With DFT (LDA), we obtain for NbBiCa2O6 [R-3, no. 148] a calculated Eg^dir of 1.936 eV.
Calculations on SnSc2MgO6 [R3, no. 146] (at a pressure of 4 GPa) with DFT (PBEsol) yield a volume of 11 Å³/atom.
Calculations on Ag2HgSiS4 [I-42m, no. 121] with DFT (PBEsol) yield a bulk modulus of 68 GPa.
Calculations on InRuBa2O6 [Fm-3m, no. 225] with DFT (LDA) (remark: not the ground state) yield a highest spin moment of any atom of 1.833 μ_B.
Calculations on C11b MoGe2 (-1.2% uniaxial strain parallel to [100]) with rSCAN yield a mean density of states in a window of roughly ±0.2 eV centred on EF of 0.173 states/eV per atom, an average band velocity magnitude at EF of 4.133 10⁵ m/s, a strain energy of 2.143 meV per atom and an axial stress under uniaxial loading (tensile positive) of -3.664 GPa.
Calculations on Sc2Se3 [P21/m, no. 11] with DFT (r2SCAN) yield a lowest zone-center optical phonon frequency (negative if imaginary) of 61.49 cm^-1, an average lattice thermal conductivity at room temperature of 3.655 W/mK and an average κL at room temperature (isotopically pure) of 3.705 W/mK.
Calculations on Ga2AgZr [P4/mmm, no. 123] with BEEF-vdW yield a volume of 18 Å³/atom.
With r²SCAN+rVV10, we obtain for Heusler SnCo2Sc (+1.5% equibiaxial strain in (001)) a volume of 15 Å³/atom. In experiments on unstrained SnCo2Sc (Fm-3m), the volume is 14.81 Å³/atom (diffraction).